rhombohedral SnTe | r²SCAN+rVV10, at 300 K with vibrations | vibrationally corrected r²SCAN volume at room temperature 32.20 A^3/atom; vs lab value: SnTe (Fm-3m): volume = 31.11 Å³/atom (diffraction)
YNi2Ga5 (Immm) | r²SCAN, at 300 K with vibrations | vibrationally corrected r²SCAN volume at room temperature 16.19 A^3/atom